Task: estimate the r2SCAN+D3(BJ)-ATM result for indium(III) sulfide (In<sub>2</sub>S<sub>3</sub>) (Cm, monoclinic).
Answer: calculated E<sub>gap</sub> 1.5 eV
Measurements on In2S3 (beta, tetragonal, I41/amd) find a band gap of 2.0 eV (single crystal, optical absorption).

Task: estimate the PET-OMat-S (machine-learned potential) result for TiZnCuAgSe<sub>4</sub> (I-4, tetragonal).
Answer: lowest zone-centre optic mode frequency (negative when imaginary) 41.87 cm⁻¹

Task: estimate the HSE06 result for CsPbInCl6 (P312) (-1.6% uniaxial strain along [11-20]).
Answer: calculated E<sub>gap</sub> 4.6 eV

Task: estimate the HSE06 result for BaInAlGe2 (P3m1).
Answer: average volume per atom 27 A^3/atom

Task: estimate the r²SCAN result for zincblende indium bismuthide.
Answer: electronic density of states near the Fermi level (within about 0.2 eV) 0.049 states/eV per atom

Q: What does PBEsol give for InCa<sub>4</sub> (I4/m, tetragonal) (remark: doubtful)?
A: The electronic density of states near the Fermi level (within about 0.2 eV) is 0.917 states/eV per atom.

Q: What does r2SCAN+D4 give for RbC (P-62m, hexagonal)?
A: The static relative permittivity is 8.

Q: What does HSE06 give for Zr<sub>2</sub>Ge (P4/nmm, tetragonal)?
A: The lowest zone-centre optic mode frequency (negative when imaginary) is 114.4 cm⁻¹.

Q: What does AM05 give for NiAs-type scandium monotelluride (P6<sub>3</sub>/mmc, hexagonal) (+2% uniaxial strain along [1-100]) (remark: doubtful)?
A: The ⟨v<sub>F</sub>⟩ is 2.842 10⁵ m/s.

Q: What does HISS+SOC give for Cu<sub>5</sub>Au<sub>3</sub> (Cmmm, orthorhombic) (-1.2% biaxial strain in the (001) plane)?
A: The electronic density of states near the Fermi level (within about 0.2 eV) is 0.247 states/eV per atom, the strain energy is 1.617 meV atom⁻¹ and the average in-plane stress (σ<sub>xx</sub> + σ<sub>yy</sub>)/2 (tensile > 0) is -1.692 GPa.

Task: estimate the HSE06 result for ZnBaGe (P6<sub>3</sub>/mmc, hexagonal).
Answer: average volume per atom 28 A^3/atom
In the lab, it shows a volume of 27.68 Å³/atom (diffraction).

Task: estimate the PBEsol result for Cu3GeN (Pm-3m).
Answer: average volume per atom 12 A^3/atom